Simulation summary

1. tetragonal MgLa₂SiO₆(100) (I4/m), 5.4 Å thick: MACE-MPA-0 (machine-learned potential) γ_surf 0.90 J m-2
2. tetragonal Ta₂Se (tantalum selenide) (P4/nmm), B replacing Se (BSe), 1 of 8 replaced: rVV10 density of states within about 0.4 eV of the Fermi energy 0.486 states/eV per atom
3. SnWMoS6, neutral S vacancy (next to 1 Sn and 2 W) in a sheet, 27-atom cell: DFT (PBEsol) conduction band minimum below the vacuum level 4.90 eV
4. tetragonal Cs₄Rb₄Te₃Se (I4mm): evGW0@r2SCAN calculated electronic band gap 3.24 eV
5. double perovskite La₂NiTiO₆: HSE06 hybrid DFT (remark: doubtful: two programs disagree under PBEsol) calculated electronic band gap 4.25 eV
6. RbMnBr3 (P63/mmc): r2SCAN meta-GGA (remark: not the ground state) mass density 3.973 g/cm³, mean nearest-neighbour distance 2.898 Å, lattice constant a 7.523 Å, unit cell dimension c 6.483 Å, average distance from Rb to its 12 nearest neighbors 3.841 Å [experiment: density 4 g/cm³ (CsNiCl3 type, X-ray diffraction), a = 7.56, c = 6.35 Å (diffraction)]
7. tetragonal Co₄CuGa₅ intermetallic (P4/mmm): DFT (PBEsol) net spin moment 0.04 μB/atom
8. Cs2CrF6 (Fm-3m): r2SCAN+rVV10 net spin moment 0.22 μB/atom
9. wurtzite ZnO: r2SCAN meta-GGA n(589 nm) 1.975, n(193 nm) 2.069, Im(ñ) at 193 nm 0.415 [experiment: refractive index 2.01 (approximate)]
10. ScIn2AlN4 (I-4): PET-OMat-S (machine-learned potential) mean atomic volume 14.2 Å³/atom
11. monoclinic Fr₂ZnCdSbAs (Cm): HSE06 hybrid DFT mean atomic volume 37.4 Å³/atom
12. tetragonal ScZr₁₂Al₃ intermetallic (P4/mmm), neutral missing Al atom (VAl) (site 2 of 2), 32-atom supercell, referenced to the pure elements: PET-OMat-S (machine-learned potential) formation energy 3.16 eV
13. Hf2TiMoN2 (Amm2): r2SCAN meta-GGA lattice constant a 3.159 Å, b lattice parameter 7.484 Å, unit cell dimension c 6.963 Å
14. tetragonal AgAl₈ intermetallic (I4/mmm), (001) slab, 8.0 Å thick: HSE06 hybrid DFT density of states within about 0.2 eV of the Fermi energy 0.397 states/eV per atom
15. double perovskite Ca₂FeReO₆(010), 5.5 Å thick: vdW-DF2 (remark: doubtful: it includes the strain energy of another functional's geometry) γ_surf 0.89 J m-2
16. MoSi2-type Ti₂Pd (I4/mmm), Sc replacing Ti (ScTi), 1 of 18 replaced: optB86b-vdW (remark: doubtful: it includes the strain energy of another functional's geometry) energy of substitution 0.10 eV
17. In4AlP3As2 (I-4m2): SG4 mean atomic volume 25.3 Å³/atom
18. NaRhSe2 (R-3m), Co substituting for Rh, 1 in 7: DFT (PBEsol) calculated largest gap near E_F 0.462 eV, calculated highest occupied to lowest unoccupied eigenvalue gap 0.462 eV
19. trigonal BaMgZn₂Al₂ intermetallic (P3̄m1), neutral Zn self-interstitial (Znᵢ), cell size N_atoms = 24: r2SCAN meta-GGA density of states within about 0.4 eV of the Fermi energy 0.419 states/eV per atom
20. tetragonal CaCoNiGe₂ (calcium cobalt nickel germanide) (I4̄m2), (100) slab, 5.9 Å thick: optB88-vdW calculated electronic band gap 0.00 eV
21. rhombohedral Ca₂RuZn₃ intermetallic (R3̄m), Li replacing Ca (LiCa), 1 of 8 replaced: r2SCAN meta-GGA density of states within about 0.4 eV of the Fermi energy 0.413 states/eV per atom
22. monoclinic In₄NP₂As(010) (Cm), 10.1 Å thick: r2SCAN meta-GGA E_vac − E_VBM 5.23 eV
23. FeNi2W (P4/mmm), Mn substituting for Fe, 25% Mn: DFT-LDA density of states within about 0.4 eV of the Fermi energy 0.827 states/eV per atom
24. trigonal HfPt₂S₃Se₃ (P3m1), Bi replacing Se (BiSe) (site 2 of 3), 1 of 12 replaced: PET-OMat-S+D3(BJ) (machine-learned potential) energy of substitution 2.43 eV
25. orthorhombic PdAu₅Cu₄ intermetallic (Cmmm): r2SCAN meta-GGA (remark: doubtful: the k-mesh, or the interpolation on it, may be too coarse) lattice constant a 4.009 Å, b lattice parameter 18.53 Å, unit cell dimension c 4.003 Å
26. monoclinic Ca₂PbBr₆ (calcium lead bromide) (C2/m): rVV10 (remark: doubtful) hole effective mass (harmonic mean over directions) 1.396 m_e
27. orthorhombic ordered Si₁.₅Ge₀.₅C (Pmn2₁): DFT-LDA density of states within about 0.4 eV of the Fermi energy 0.128 states/eV per atom
28. rhombohedral Tl₂MnSnCl₆ (thallium manganese tin chloride) (R3̄), (112̄0) slab, 3.7 Å thick: HSE12 (remark: not the ground state; doubtful: the result may have an error that comes from the set-up or the analysis) highest spin magnetic moment among all atomic sites 4.500 Bohr magnetons
29. orthorhombic MgHf₂O₅ (magnesium hafnium oxide) (Cmcm), (010) slab, 10.3 Å thick: HSE06@PBE conduction band minimum below the vacuum level 3.21 eV
30. monoclinic HfVS₂Se₂ (Cm), atomically thin sheet, 1-layer: PBEsol+SOC density of states within about 0.2 eV of the Fermi energy 0.497 states/eV per atom, highest spin magnetic moment among all atomic sites 1.164 Bohr magnetons, maximum absolute local orbital moment 0.023 Bohr magnetons
31. Zn3Ta2O8 (C2/c), P substituting for O (site 4 of 4), 1 in 16: r2SCAN meta-GGA calculated largest gap near E_F 1.369 eV, calculated highest occupied to lowest unoccupied eigenvalue gap 1.369 eV [experiment: undoped Zn3Ta2O8 (C2/c): band gap 4.5 eV (powder, UV-Vis diffuse reflectance)]
32. tetragonal MnFe₂Ni₂ intermetallic (P4/mmm), (110) slab, 3.5 Å thick: r2SCAN meta-GGA γ_surf 2.14 J m-2